DFT results

Formula; Space group; Case; experiment; Functional; Remark; Result
SnP2O7; R-3; -; -; r2SCAN; -; "G-modulus 45 GPa; E-modulus 109 GPa"
Li3CoMnAlMo2O8; C222; -; -; r²SCAN+U; -; magnetic moment per atom 0.0 Bohr magnetons per atom
FeCo8Ir3B4; Pm; -; -; r2SCAN; -; formation energy from the elements -0.1 eV/atom
RuPd3P5; Pc; -; -; r²SCAN+rVV10; -; magnetic moment per atom 0.0 Bohr magnetons per atom
Sb2SiSe5; P2_1/c; -; -; r²SCAN+rVV10; -; magnetic moment per atom 0.0 Bohr magnetons per atom
BiVTcO6; P1; -; -; HSE06; -; "largest local moment 1.48 Bohr magnetons; saturation magnetization 0.26 T"
YFeInO4; Cm; -; -; r²SCAN+U; -; magnetic moment per atom 0.0 Bohr magnetons per atom
LaAlSi2; P-3m1; -; -; r2SCAN; -; "density 4.24 g cm⁻³; signed distance to the hull of all other phases (positive above) -5 meV atom⁻¹; atomization energy per atom 4.78 eV/atom; DOS at the Fermi level 0.29 per eV per atom"
MnPd4Pt4; I4/mmm; -; -; r2SCAN; -; "density 15.49 g cm⁻³; signed distance to the hull of all other phases (positive above) 20 meV atom⁻¹; atomization energy per atom 4.93 eV/atom; DOS at the Fermi level 0.99 per eV per atom"
AgBBr4; I-4; -; -; HSE06; -; calculated VBM–CBM gap 4.7 eV
Nb3InBi; P4/nmm; -; -; r²SCAN+rVV10; -; "signed distance to the hull of all other phases (positive above) 30 meV atom⁻¹; DOS at the Fermi level 0.62 per eV per atom"
Fe3Ge; I4/mmm; -; -; r²SCAN+rVV10; -; calculated VBM–CBM gap 0.0 eV
InRhTiO5; P2_1/c; -; -; r2SCAN; -; formation energy from the elements -2.0 eV/atom
Ge2As2Te5; P-3m1; -; -; G0W0 from HSE06 with spin-orbit coupling; -; "signed inversion gap at the G0W0 level (negative when bands are inverted) 0.48 eV; class margin from G₀W₀ quasiparticle energies 0.48 eV; lasting inversion energy from one-shot GW 0.48 eV"
titania; C2/c; -; TiO2 (P42/mnm): volume 10.41 Å³/atom (diffraction); r2SCAN; -; volume per atom 16 Å³ per atom
FeScSb2O6; P2_1/c; -; -; r²SCAN+U+rVV10; -; "largest local moment 3.91 Bohr magnetons; saturation magnetization 0.00 T; energetic preference for ferromagnetism over the lowest-lying alternative ordering -192 meV per magnetic atom"
Ba2MoN2; I4/mmm; -; -; r2SCAN; -; formation energy from the elements -0.5 eV/atom
NiTi3N4(0 0 1) surface; P2_1/m; -; -; r2SCAN; -; γ_surf 1.2 J/m^2
BaSnMoO6; P2_1/m; -; -; r2SCAN; -; magnetic moment per atom 0.0 Bohr magnetons per atom
MnSi2B12; Pnma; -; -; r2SCAN; -; formation energy from the elements -0.1 eV/atom
Sr3YScAs4; Cmc21; -; -; r2SCAN; -; formation energy from the elements -1.4 eV/atom
SrCdSn; P63mc; (10-11) surface; -; r²SCAN+rVV10; -; γ_surf 0.9 J/m^2
CoTi2WN5; C2/m; -; -; r2SCAN; -; formation energy from the elements -0.9 eV/atom
PbZn(OH)6; R-3; -; -; r²SCAN+rVV10; -; magnetic moment per atom 0.0 Bohr magnetons per atom
Ag3ScGeO5; R-3m; -; -; r2SCAN; -; formation energy from the elements -1.4 eV/atom
Pb4Fe3ScO4(BO3)4; P21/c; -; -; r²SCAN+U+rVV10; -; formation energy from the elements -2.2 eV/atom
LiBa3RuNb4O15; Pmc21; (101) surface; -; r2SCAN; perhaps lowered by a distortion; γ_surf 1.1 J/m^2
CoB2O3F(NO3); R3; -; -; r²SCAN+U+rVV10; -; formation energy from the elements -1.7 eV/atom
FeCo2; I4/mmm; -; -; r2SCAN; -; magnetic moment per atom 2.2 Bohr magnetons per atom
ZrTiCr2As2; Pmc2_1; double counting: fixed, bands: pbesol, kelvin: 600; -; PBEsol+DMFT at 600 K with a fixed double counting, paramagnetic; -; "DMFT spectral gap in the paramagnetic state 0.0 eV; m*/m_DFT from DMFT 3.56; electronic specific heat coefficient γ per formula unit from dynamical mean-field theory 67.1 mJ/(mol K²); long-time local moment from DMFT 1.96 Bohr magnetons; DMFT local moment μ_loc (instantaneous) 2.76 Bohr magnetons"
YO2; I4/mmm; -; YO2 (P21/c): volume 17.16 Å³/atom (diffraction); r2SCAN; -; volume per atom 13 Å³ per atom
TiCrSi2; Pnma; -; -; r2SCAN; -; volume per atom 13 Å³ per atom